Relaxed structures from a DFT study of interstitial P in GaN (P63mc); neutral

They can include metastable forms, forms that only their symmetry keeps from distorting, and reference structures, such as a clean host or a free molecule. Many lattices were held, and may come from another functional.

A supercell with the defect (36 Ga, 36 N and 1 P atoms, net moment 1 μB), relaxed in r2SCAN:
73
Lattice="9.567 0 0 4.7835 8.2853 0 0 0 10.3854" pbc="T T T"
Ga 4.791 4.608 0.019
Ga 9.561 7.362 -0.001
P 9.232 1.651 1.645
N 3.22 1.839 1.908
N 6.238 1.836 1.931
N 11.174 4.634 1.908
N 12.68 7.248 1.93
N 4.785 4.605 1.966
N 7.979 4.582 1.959
N 9.533 7.346 1.958
N 6.362 7.383 1.959
Ga 4.733 0.902 2.591
Ga 3.167 3.671 2.574
Ga 6.367 3.661 2.594
Ga 4.758 6.448 2.594
Ga 7.936 6.425 2.587
Ga 11.12 6.412 2.591
Ga 7.605 0.709 2.688
Ga 1.874 0.823 2.792
Ga 9.621 3.976 2.791
N 10.109 2.156 2.906
N 4.797 0.914 4.543
N 3.178 3.677 4.534
N 6.37 3.684 4.546
N 4.78 6.438 4.546
N 7.966 6.442 4.536
N 11.162 6.462 4.542
N 7.929 0.897 4.571
N 1.726 0.822 4.722
N 9.546 3.849 4.721
Ga 9.614 1.871 4.957
Ga 3.249 1.858 5.236
Ga 6.366 1.855 5.2
Ga 4.771 4.597 5.185
Ga 7.913 4.646 5.243
Ga 11.206 4.649 5.235
Ga 6.384 7.294 5.243
Ga 12.761 7.349 5.2
Ga 9.556 7.359 5.19
N 9.577 1.848 7.057
N 6.362 1.857 7.133
N 4.785 4.605 7.146
N 12.76 7.345 7.133
N 9.556 7.36 7.145
N 3.235 1.87 7.158
N 7.93 4.626 7.169
N 11.208 4.631 7.158
N 6.376 7.318 7.17
Ga 1.625 0.908 7.643
Ga 9.571 3.718 7.643
Ga 7.968 0.919 7.669
Ga 4.795 0.913 7.792
Ga 3.205 3.693 7.809
Ga 6.367 3.684 7.805
Ga 4.778 6.436 7.806
Ga 7.971 6.445 7.83
Ga 11.159 6.461 7.793
N 1.671 0.897 9.592
N 7.934 0.9 9.615
N 9.584 3.763 9.591
N 4.791 0.908 9.733
N 11.154 6.459 9.734
N 3.199 3.689 9.758
N 6.381 3.68 9.76
N 4.782 6.449 9.76
N 7.963 6.44 9.778
Ga 9.618 1.873 9.905
Ga 3.196 1.833 10.345
Ga 11.158 4.616 10.345
Ga 6.383 1.83 10.359
Ga 7.998 4.579 10.372
Ga 6.369 7.399 10.371
Ga 12.748 7.377 10.359

A supercell with the defect (96 Ga, 96 N and 1 P atoms, net moment 1 μB), relaxed in r2SCAN:
193
Lattice="12.756 0 0 6.378 11.047 0 0 0 15.5782" pbc="T T T"
Ga 4.79 4.607 0.001
Ga 7.983 4.602 0.002
Ga 6.382 7.376 0.002
P 12.406 1.642 1.673
N 3.284 1.844 1.924
N 9.391 1.83 1.942
N 6.352 1.855 1.936
N 14.4 4.683 1.924
N 15.944 7.336 1.936
N 9.556 7.359 1.948
N 17.442 9.981 1.943
N 4.787 4.605 1.957
N 7.984 4.603 1.959
N 11.179 4.596 1.969
N 6.383 7.375 1.959
N 12.743 7.355 1.956
N 7.975 10.145 1.969
N 11.147 10.12 1.956
N 14.315 10.106 1.956
Ga 4.826 0.915 2.596
Ga 7.866 0.9 2.608
Ga 3.18 3.677 2.596
Ga 6.38 3.687 2.59
Ga 9.57 3.658 2.606
Ga 4.788 6.444 2.59
Ga 7.966 6.441 2.596
Ga 11.137 6.456 2.601
Ga 14.367 6.484 2.596
Ga 15.873 9.125 2.608
Ga 6.358 9.221 2.607
Ga 9.565 9.179 2.601
Ga 12.728 9.19 2.598
Ga 10.761 0.69 2.695
Ga 1.912 0.831 2.791
Ga 12.837 4.001 2.791
N 13.327 2.17 2.886
N 6.378 3.68 4.548
N 4.781 6.445 4.548
N 4.812 0.918 4.555
N 7.966 0.916 4.561
N 11.112 0.892 4.576
N 3.182 3.678 4.56
N 9.567 3.684 4.563
N 7.97 6.443 4.553
N 11.148 6.464 4.555
N 14.363 6.47 4.555
N 6.38 9.206 4.563
N 9.578 9.184 4.555
N 12.752 9.204 4.553
N 15.937 9.203 4.561
N 1.735 0.819 4.717
N 12.738 3.855 4.717
Ga 12.808 1.871 4.968
Ga 6.387 1.845 5.205
Ga 9.553 1.85 5.222
Ga 4.785 4.604 5.186
Ga 7.965 4.604 5.191
Ga 6.375 7.359 5.191
Ga 9.562 7.362 5.202
Ga 12.753 7.365 5.197
Ga 15.953 7.371 5.205
Ga 11.161 10.124 5.196
Ga 14.344 10.123 5.199
Ga 17.54 10.111 5.222
Ga 3.248 1.85 5.261
Ga 11.114 4.653 5.264
Ga 14.387 4.65 5.261
Ga 7.992 10.06 5.264
N 12.763 1.845 7.06
N 4.791 4.607 7.143
N 7.966 4.606 7.146
N 6.377 7.358 7.146
N 6.383 1.844 7.156
N 9.561 1.845 7.164
N 3.215 1.853 7.196
N 11.138 4.617 7.2
N 14.374 4.619 7.196
N 9.564 7.363 7.156
N 12.754 7.364 7.151
N 15.95 7.367 7.156
N 7.973 10.098 7.2
N 11.161 10.125 7.151
N 14.347 10.124 7.151
N 17.54 10.12 7.163
Ga 1.581 0.929 7.746
Ga 11.188 0.936 7.749
Ga 12.757 3.666 7.746
Ga 4.798 0.914 7.803
Ga 7.973 0.917 7.791
Ga 3.209 3.693 7.807
Ga 6.378 3.685 7.791
Ga 9.551 3.685 7.801
Ga 4.786 6.443 7.791
Ga 7.971 6.443 7.794
Ga 11.159 6.456 7.808
Ga 14.352 6.46 7.803
Ga 6.373 9.19 7.801
Ga 9.576 9.197 7.808
Ga 12.754 9.205 7.791
Ga 15.942 9.208 7.791
N 1.599 0.922 9.723
N 4.798 0.914 9.749
N 7.97 0.917 9.741
N 11.166 0.923 9.721
N 3.206 3.692 9.748
N 6.382 3.686 9.746
N 9.557 3.686 9.745
N 12.76 3.685 9.723
N 4.788 6.446 9.746
N 14.352 6.46 9.749
N 6.376 9.196 9.745
N 12.757 9.206 9.745
N 15.94 9.206 9.74
N 7.975 6.445 9.75
N 11.163 6.457 9.754
N 9.579 9.2 9.753
Ga 3.201 1.845 10.349
Ga 14.36 4.611 10.349
Ga 6.384 1.845 10.385
Ga 9.564 1.843 10.355
Ga 12.76 1.843 10.353
Ga 4.793 4.609 10.392
Ga 7.972 4.606 10.392
Ga 11.158 4.607 10.351
Ga 6.38 7.363 10.393
Ga 9.567 7.365 10.397
Ga 12.757 7.37 10.391
Ga 15.951 7.368 10.385
Ga 7.975 10.121 10.351
Ga 11.167 10.124 10.391
Ga 14.349 10.126 10.381
Ga 17.54 10.123 10.355
N 6.381 1.846 12.337
N 9.547 1.849 12.305
N 12.758 1.842 12.326
N 3.216 1.854 12.298
N 4.793 4.609 12.345
N 7.974 4.605 12.347
N 11.144 4.615 12.303
N 14.375 4.62 12.298
N 6.381 7.365 12.347
N 12.752 7.365 12.343
N 15.951 7.365 12.337
N 7.974 10.105 12.303
N 11.16 10.123 12.343
N 14.345 10.123 12.334
N 17.536 10.105 12.305
N 9.565 7.364 12.351
Ga 1.642 0.9 12.875
Ga 11.122 0.898 12.891
Ga 12.762 3.733 12.875
Ga 4.791 0.92 12.967
Ga 7.968 0.917 12.969
Ga 3.195 3.686 12.962
Ga 6.382 3.684 12.984
Ga 9.571 3.681 12.972
Ga 4.787 6.447 12.984
Ga 7.971 6.444 12.987
Ga 11.159 6.442 12.982
Ga 14.354 6.451 12.967
Ga 6.378 9.211 12.972
Ga 9.564 9.205 12.982
Ga 12.753 9.204 12.983
Ga 15.94 9.204 12.969
N 1.672 0.902 14.812
N 11.106 0.889 14.826
N 12.778 3.76 14.812
N 4.796 0.916 14.918
N 7.962 0.912 14.921
N 3.196 3.687 14.925
N 6.386 3.686 14.939
N 9.581 3.677 14.937
N 4.79 6.45 14.939
N 7.971 6.444 14.941
N 11.159 6.435 14.941
N 14.352 6.457 14.918
N 6.38 9.222 14.937
N 9.557 9.209 14.941
N 12.747 9.201 14.937
N 15.931 9.202 14.921
Ga 12.793 1.863 15.124
Ga 3.209 1.841 15.551
Ga 6.379 1.841 15.563
Ga 9.554 1.83 15.561
Ga 11.186 4.584 15.575
Ga 14.36 4.62 15.551
Ga 9.566 7.365 15.57
Ga 12.753 7.36 15.572
Ga 15.945 7.366 15.563
Ga 11.156 10.127 15.572
Ga 14.341 10.122 15.571
Ga 17.523 10.122 15.562
Ga 7.968 10.158 15.575

A supercell with the defect (36 Ga, 36 N and 1 P atoms, net moment 1 μB), relaxed in HSE06 with r2SCAN's correction to the forces for the k-mesh:
73
Lattice="9.5511 0 0 4.7755 8.2715 0 0 0 10.3603" pbc="T T T"
Ga 4.79 4.605 0.018
Ga 9.551 7.354 -0.001
P 9.204 1.64 1.622
N 3.214 1.835 1.907
N 6.226 1.83 1.931
N 11.156 4.623 1.907
N 12.658 7.233 1.931
N 4.78 4.597 1.962
N 7.97 4.572 1.958
N 9.518 7.333 1.956
N 6.353 7.372 1.958
Ga 4.723 0.901 2.585
Ga 3.165 3.665 2.568
Ga 6.359 3.653 2.588
Ga 4.752 6.437 2.588
Ga 7.925 6.413 2.581
Ga 11.101 6.398 2.584
Ga 7.585 0.702 2.687
Ga 1.864 0.827 2.782
Ga 9.608 3.958 2.782
N 10.074 2.14 2.881
N 4.795 0.916 4.533
N 3.182 3.677 4.526
N 6.367 3.682 4.537
N 4.779 6.432 4.537
N 7.959 6.434 4.527
N 11.149 6.454 4.533
N 7.92 0.897 4.563
N 1.727 0.829 4.708
N 9.54 3.84 4.708
Ga 9.602 1.869 4.945
Ga 3.249 1.859 5.222
Ga 6.359 1.856 5.189
Ga 4.772 4.594 5.172
Ga 7.911 4.64 5.229
Ga 11.193 4.643 5.222
Ga 6.381 7.29 5.228
Ga 12.745 7.338 5.189
Ga 9.546 7.351 5.178
N 9.561 1.843 7.053
N 3.232 1.866 7.141
N 6.352 1.852 7.117
N 4.779 4.597 7.131
N 11.191 4.622 7.141
N 9.542 7.347 7.13
N 12.74 7.331 7.118
N 7.919 4.617 7.152
N 6.367 7.306 7.152
Ga 1.628 0.905 7.624
Ga 9.557 3.714 7.624
Ga 7.952 0.914 7.651
Ga 4.789 0.911 7.775
Ga 3.202 3.686 7.789
Ga 6.359 3.677 7.786
Ga 4.773 6.425 7.786
Ga 7.959 6.433 7.811
Ga 11.143 6.448 7.776
N 1.677 0.899 9.57
N 7.926 0.901 9.594
N 9.576 3.761 9.57
N 4.79 0.911 9.712
N 3.201 3.687 9.735
N 6.378 3.677 9.737
N 4.781 6.443 9.737
N 11.142 6.451 9.713
N 7.957 6.433 9.755
Ga 9.61 1.873 9.858
Ga 3.198 1.835 10.321
Ga 6.379 1.831 10.337
Ga 7.991 4.575 10.347
Ga 11.146 4.611 10.321
Ga 6.365 7.392 10.347
Ga 12.733 7.368 10.337

A supercell with the defect (36 Ga, 36 N and 1 P atoms, net moment 1 μB), relaxed in PBEsol with r2SCAN's correction to the forces for the k-mesh:
73
Lattice="9.5416 0 0 4.7708 8.2633 0 0 0 10.3637" pbc="T T T"
Ga 4.786 4.6 0.021
Ga 9.543 7.347 0
P 9.199 1.639 1.627
N 3.21 1.834 1.902
N 6.22 1.83 1.929
N 11.146 4.616 1.902
N 12.647 7.225 1.929
N 4.773 4.591 1.962
N 7.957 4.566 1.954
N 9.507 7.324 1.954
N 6.344 7.361 1.954
Ga 4.718 0.897 2.587
Ga 6.352 3.649 2.59
Ga 3.16 3.66 2.569
Ga 4.746 6.43 2.59
Ga 7.916 6.406 2.582
Ga 11.088 6.391 2.587
Ga 7.577 0.702 2.693
Ga 1.865 0.82 2.781
Ga 9.595 3.959 2.781
N 10.071 2.141 2.909
N 4.791 0.914 4.533
N 3.177 3.671 4.523
N 6.359 3.677 4.537
N 4.773 6.424 4.537
N 7.952 6.428 4.526
N 11.138 6.448 4.533
N 7.911 0.896 4.568
N 1.728 0.823 4.711
N 9.527 3.841 4.711
Ga 9.592 1.867 4.947
Ga 3.247 1.857 5.223
Ga 6.353 1.854 5.192
Ga 4.765 4.588 5.175
Ga 7.897 4.637 5.232
Ga 11.182 4.639 5.223
Ga 6.373 7.277 5.232
Ga 9.536 7.343 5.181
Ga 12.733 7.33 5.192
N 9.552 1.841 7.044
N 3.229 1.863 7.142
N 6.345 1.85 7.12
N 4.773 4.591 7.131
N 11.181 4.617 7.142
N 9.532 7.338 7.131
N 12.727 7.323 7.12
N 7.908 4.612 7.155
N 6.359 7.296 7.155
Ga 1.625 0.903 7.623
Ga 9.547 3.709 7.623
Ga 7.946 0.914 7.654
Ga 4.784 0.908 7.779
Ga 3.198 3.682 7.793
Ga 6.351 3.673 7.792
Ga 4.766 6.417 7.792
Ga 7.951 6.426 7.817
Ga 11.131 6.442 7.779
N 1.681 0.896 9.569
N 7.924 0.903 9.597
N 9.567 3.763 9.569
N 4.79 0.911 9.715
N 3.199 3.684 9.737
N 6.371 3.674 9.74
N 4.777 6.436 9.74
N 11.134 6.448 9.715
N 7.949 6.427 9.759
Ga 9.608 1.876 9.869
Ga 3.198 1.833 10.324
Ga 6.378 1.83 10.342
Ga 11.137 4.609 10.324
Ga 12.724 7.365 10.342
Ga 7.984 4.569 10.352
Ga 6.358 7.385 10.352
